- YScAlN₃ (P3m1, no. 156): DFT (LDA) (remark: doubtful: the gap is so narrow that the bands may be inverted) electron effective mass 0.27 m_e
- wurtzite CdSe (P63mc): DFT (LDA) electron effective mass 0.04 m_e [lab value: electron mass = 0.13 m_e (wurtzite, 300 K)]
- Y₂InN₃ (P-3m1, no. 164): optB88-vdW (remark: doubtful) hole effective mass (harmonic mean over directions) 0.567 m_e
- LaAgAl₂ (P4/nmm, no. 129): optB88-vdW volume 23 Å³/atom
- Sn3PbO8 (Immm): DFT-PBEsol θ_D from elastic constants 448.5 K
- rock-salt CaO (Fm-3m), at 12 GPa: PET-OMAD-S (machine-learned potential) B_0 158 GPa [lab value: CaO (lime, Fm-3m) at ambient pressure: bulk modulus = 114.7 GPa (single crystal, 298 K, adiabatic)]
- β-sodium azide, at 10 GPa: DFT (r2SCAN) dilatation ΔV/V -19.69 %
- ScInN2 (P4/nmm): AM05 (remark: doubtful: it includes the strain energy of another functional's geometry) ΔE_f -1.0 eV atom⁻¹
- zinc-blende CuCl (F-43m): DFT (r2SCAN) volume 19 Å³/atom [lab value: volume = 19.90 Å³/atom (diffraction)]
- O3-NaRhO₂, -4.5% biaxial strain in the (0001) plane: PET-OMat-S (machine-learned potential) average κ_L at 300 K 28.66 W/(m·K), κ_L perpendicular to c at 300 K 39.41 W/(m·K), c-axis phonon thermal conductivity κ_ph at T = 300 K 7.144 W/(m·K), isotropic average of the lattice thermal conductivity tensor at 300 K in the absence of isotopic disorder 28.70 W/(m·K)
- A15 V₃Sb (Pm-3n, no. 223): DFT (r2SCAN) volume 15 Å³/atom [lab value: volume = 14.71 Å³/atom (diffraction)]
- NaTl-type LiZn (Fd-3m), +5.4% shear strain between [001] and [110]: DFT-PBE mean density of states in a window of roughly ±0.2 eV centred on E_F 0.316 states/eV per atom, average Fermi velocity 9.854 10⁵ m/s, E_strained − E_unstrained 6.227 meV atom⁻¹, τ 2.565 GPa
- RbYS2 (R-3m), -0.8% biaxial strain in the (0001) plane: DFT-PBEsol G_H 29.38 GPa, Young's modulus (Voigt–Reuss–Hill average) 73.31 GPa, second-order elastic constant C11 93.15 GPa, second-order elastic constant C12 26.48 GPa, second-order elastic constant C13 27.41 GPa
- B2 IrAl (Pm-3m, no. 221): DFT-PBEsol a-axis length 2.989 angstrom, D_calc 13.62 g/cm³, avg. NN distance r_NN 2.589 angstrom [lab value: a = 2.983 Å (powder), density = 13.709 g/cm³ (X-ray)]
- In₂AlSb₃ (Imm2, no. 44): PET-OMAD-S (machine-learned potential) (remark: without LO-TO splitting) highest-frequency Γ mode without LO–TO splitting 298 cm-1
- cubic diamond (carbon): GW (G0W0@PBE) computed E_g 5.6 eV [lab value: band gap = 5.45 eV (diamond, undoped)]